cristobalite SiO2 in P4_12_12, tetragonal; PBE0@PBE; calculated smallest direct gap: 8.295 eV [expt.: SiO2 (P42/mnm): optical gap = 8.75 eV (single crystal, 290 K, optical absorption threshold)]
Ga3AsN2 in Cmc2_1, orthorhombic; r²SCAN; calculated smallest direct gap: 1.773 eV
(110)-oriented cubic InN surface, film thickness 8.8 Å; r²SCAN+D3(BJ); calculated smallest direct gap: 0.691 eV [expt.: bulk InN (zincblende, F-43m): band gap = 0.61 eV (direct)]
BeZnSTe in Cm; GLLB-SC; calculated smallest direct gap: 2.892 eV
(010)-oriented CdZn2SSe2 surface in Cm, monoclinic, film thickness 8.1 Å; PBE; calculated smallest direct gap: 1.768 eV
BN in P-6m2, hexagonal; HSE06; calculated smallest direct gap: 5.806 eV [expt.: BN (hexagonal layered, P63/mmc): smallest direct gap = 6.36 eV (film, 300 K, photocurrent excitation spectroscopy)]
MoSeTe in P6_3mc, hexagonal, sheet, 2-layer slab; GLLB-SC; calculated smallest direct gap: 0.987 eV
(0001)-oriented rh-In2O3 surface, film thickness 7.3 Å; PBEsol+D3(BJ); calculated smallest direct gap: 1.613 eV [expt.: bulk In2O3 (cubic bixbyite, Ia-3): band gap = 2.9 eV]
AlOCl in Pmmn, sheet, 2 layers; optB86b-vdW; calculated smallest direct gap: 6.166 eV
(11-20)-oriented In2PSb surface in R3m, rhombohedral, film thickness 8.8 Å; PBE+D3; calculated smallest direct gap: 0.949 eV
(100)-oriented Mg2SnO4 surface in Pbam, orthorhombic, film thickness 13.0 Å; HSE06; calculated smallest direct gap: 3.310 eV
PbSnO2 in P4mm, tetragonal; HSE06@PBE; calculated smallest direct gap: 2.495 eV
(100)-oriented monoclinic AlGaO3 surface, film thickness 15.7 Å; HSE06@PBE; calculated smallest direct gap: 4.234 eV [expt.: AlGaO3 (alloy, R-3c): band gap = 6.45 eV (film, XPS energy-loss onset)]
GaBP2 in P3m1, trigonal; PBE; calculated smallest direct gap: 0.949 eV
(11-20)-oriented NaBiTe2 surface in R-3m, rhombohedral, film thickness 9.0 Å; HSE06@PBE; calculated smallest direct gap: 1.780 eV
(010)-oriented TaVO5 surface in P2_1/m, monoclinic, film thickness 5.6 Å; PBEsol; calculated smallest direct gap: 2.259 eV